| Formula | Space group | Case | experiment | Theory | Volume [Å³/atom] |
|---|---|---|---|---|---|
| MgAgAs-type NiLuSb | - | under biaxial strain of +1.2% in the (111) plane | unstrained NiLuSb (F-43m): volume = 20.04 Å³/atom (diffraction) | PBEsol | 20.0 |
| MgZn5O6 (magnesium zinc oxide) | P31m, trigonal | under biaxial strain of -1% in the (10-10) plane | - | rigid-ion Morse (force field) | 11.6 |